Computed values

rev-vdW-DF2 run on Zr5Ge3 (No. 193) finished: lattice constant a = 8.060 Å, lattice constant c = 5.589 Å; vs experiment: a = 8.01 Å (D8_8)
SCAN run on NaSb (No. 14) finished: lattice constant a = 6.737 Å, lattice constant b = 6.307 Å, lattice constant c = 12.409 Å, cell angle β = 117.32 degrees; vs experiment: a = 6.8, b = 6.34, c = 12.48 Å (experimental cell quoted from Crystal Structures 1, on the paper's own axes)
r2SCAN-L run on rock-salt ytterbium telluride finished: lattice constant a = 6.284 Å; vs experiment: a = 6.361 Å (NaCl type, 298 K)
PBE+D3 run on marcasite-type ruthenium diphosphide finished: lattice constant a = 5.101 Å, lattice constant b = 5.871 Å, lattice constant c = 2.861 Å; vs experiment: a = 5.117, b = 5.891, c = 2.871 Å (diffraction, on the paper's own axes)
r2SCAN+rVV10 run on RuB2-type osmium diboride finished: lattice constant a = 2.870 Å, lattice constant b = 4.676 Å, lattice constant c = 4.071 Å; vs experiment: a = 4.673, b = 2.87, c = 4.079 Å (orthorhombic OsB2 type, single crystal, 100 K, Pmmn setting, single-crystal XRD, on the paper's own axes)
optB86b-vdW run on tetragonal CsAuI3 perovskite (I4/mmm) finished: lattice constant a = 8.216 Å, lattice constant c = 11.963 Å; vs experiment: a = 8.285, c = 12.085 Å (tetragonal distorted perovskite, single crystal, 298 K, single-crystal X-ray diffraction)
revTPSS run on CsCl-type PdIn finished: lattice constant a = 3.241 Å; vs experiment: a = 3.243 Å
r²SCAN run on B2 HfRu (Pm-3m) finished: lattice constant a = 3.226 Å; vs experiment: a = 3.225 Å (diffraction)
r2SCAN+D4 run on D022 niobium trialuminide finished: lattice constant a = 3.824 Å, lattice constant c = 8.552 Å; vs experiment: a = 3.841, c = 8.641 Å
r2SCAN-L run on BaGa4Se7 (Pc) finished: lattice constant a = 7.711 Å, lattice constant b = 6.603 Å, lattice constant c = 14.896 Å, cell angle β = 120.99 degrees; vs experiment: a = 7.625, b = 6.511, c = 14.702 Å (X-ray diffraction, on the paper's own axes)
HSE run on rock-salt strontium selenide (No. 225) finished: lattice constant a = 6.272 Å; vs experiment: a = 6.23 Å (cF8)
BLYP run on potassium hexaboride (No. 221) finished: lattice constant a = 4.244 Å; vs experiment: a = 4.233 Å (cubic)
rev-vdW-DF2 run on NZP-type RbTi2(PO4)3 finished: lattice constant a = 8.357 Å, lattice constant c = 23.774 Å; vs experiment: a = 8.29, c = 23.53 Å (295 K, diffraction)
optB88-vdW run on Sr4V2O4(Se2O5)(SeO3)4 (No. 43) finished: lattice constant a = 12.208 Å, lattice constant b = 25.125 Å, lattice constant c = 12.814 Å; vs experiment: a = 12.158, b = 25.161 Å (single crystal, 296 K, single-crystal X-ray diffraction, on the paper's own axes)
BEEF-vdW run on Na2SiO3 (Cmc21) finished: lattice constant a = 10.628 Å, lattice constant b = 6.155 Å, lattice constant c = 4.884 Å; vs experiment: a = 10.43, b = 6.02, c = 4.81 Å (diffraction, on the paper's own axes)
vdW-DF-cx run on rhombohedral bismuth(III) selenide (No. 166) finished: lattice constant a = 4.140 Å, lattice constant c = 28.578 Å; vs experiment: a = 4.138 Å
rVV10 run on cesium arsenide (No. 185) finished: lattice constant a = 10.819 Å, lattice constant c = 11.232 Å; vs experiment: a = 10.783, c = 11.147 Å (single crystal, 293 K, single-crystal X-ray diffraction)
HSEsol run on thorium oxysulfide (No. 129) finished: lattice constant a = 3.931 Å, lattice constant c = 6.695 Å; vs experiment: a = 3.963, c = 6.746 Å (PbFCl type)
r2SCAN0 run on hexagonal lanthana (No. 164) finished: lattice constant a = 3.921 Å, lattice constant c = 6.112 Å; vs experiment: a = 3.94, c = 6.13 Å (hexagonal)
OFR2 run on marcasite-type osmium diphosphide (No. 58) finished: lattice constant a = 5.098 Å, lattice constant b = 5.901 Å, lattice constant c = 2.933 Å; vs experiment: a = 5.084, b = 5.874, c = 2.904 Å (single crystal, 120 K, single-crystal X-ray diffraction, on the paper's own axes)
HSE run on tetragonal Nb5Ge3 finished: lattice constant a = 10.167 Å, lattice constant c = 5.094 Å; vs experiment: a = 10.14, c = 5.15 Å (W5Si3 type)
AM05 run on monazite neodymium phosphate finished: lattice constant a = 6.381 Å, lattice constant b = 6.979 Å, lattice constant c = 8.121 Å, cell angle β = 125.80 degrees; vs experiment: b = 6.95 Å (diffraction, on the paper's own axes)
vdW-DF3-opt2 run on dimolybdenum carbide (No. 60) finished: lattice constant a = 4.727 Å, lattice constant b = 6.039 Å, lattice constant c = 5.201 Å; vs experiment: a = 4.733, b = 6.029, c = 5.205 Å (orthorhombic beta phase, 300 K, Pbcn setting, powder XRD, on the paper's own axes)
LAK run on cesium hydroxide (No. 36) finished: lattice constant a = 4.367 Å, lattice constant b = 11.531 Å, lattice constant c = 4.511 Å